First-principles data

Formula & Space group & System & Method & Remark & Result & experiment \\
\hline
Zr$_2$NiS$_4$ (zirconium nickel sulfide) & Cm & neutral Zr antisite on the Ni site, simulation box of 35 atoms & GAM & - & calculated gap between filled and empty levels 0.020 eV & - \\
Mn$_2$Rh$_4$AlSi (manganese rhodium aluminum silicide) & P4/mmm & - & PBEsol & - & density 9.149 g/cm³; mean distance to the nearest neighbour 2.560 Å; mean distance from Al to its 8 nearest neighbours 2.593 Å; mean distance from Si to its 8 nearest neighbours 2.550 Å & - \\
Au5Sn & R32 & Pd substituting for Sn, 1 in 4 & r²SCAN & doubtful & substitution energy -0.03 eV & - \\
Y-Ru-In compound Y$_5$RuIn$_4$ & P4/mmm & neutral missing In atom (12-fold site), relative to the pure elements, supercell of 40 atoms & r²SCAN & - & defect formation energy 1.69 eV & - \\
Ti2Ni-type Hf$_2$Pt & - & Ti incorporated on the Hf sublattice (14-fold site), 1 in every 16 substituted & r²SCAN & - & substitution energy 0.23 eV & - \\
Sr2SnO4 & Cmce & Bi substituting for Sn, 1 in 4 & PBEsol & - & calculated widest gap near the Fermi level 1.905 eV; calculated gap between filled and empty levels 0.026 eV & undoped Sr2SnO4 (Cmce): optical gap = 4.6 eV (roughly, at an unstated temperature, by optical absorption) \\
Ba$_2$SrNBi & P2/m & Ge incorporated on the Bi sublattice, 1 in every 6 substituted & HSE06 & - & calculated gap between filled and empty levels 0.000 eV & - \\
Pd-Cu compound Pd$_2$Cu & I4/mmm & - & HSE06 & - & density of states within about 0.4 eV of the Fermi level 0.505 states/eV per atom & - \\
antifluorite dimagnesium germanide & - & P incorporated on the Mg sublattice, 1 in every 16 substituted & r2SCAN+rVV10 & doubtful & net spin moment of the cell 0.315 μB; largest spin moment on one atom 0.108 μB & - \\
TiPt3 & I4/mmm & (100) surface, 9.7 Å film & PBEsol & - & work function 4.82 eV & TiPt3 (Pm-3m): work function = 5.02 eV (single crystal, (111) face, ultraviolet photoelectron spectroscopy) \\
Sc-Cu-Al compound Sc$_2$Cu$_3$Al & P6$_3$/mmc & neutral Al antisite on the Sc site, simulation box of 36 atoms & r2SCAN+rVV10 & - & density of states within about 0.4 eV of the Fermi level 0.607 states/eV per atom & - \\
NiAs-type AuSn & - & Bi incorporated on the Au sublattice, 1 in every 16 substituted & r²SCAN & - & substitution energy 1.51 eV & - \\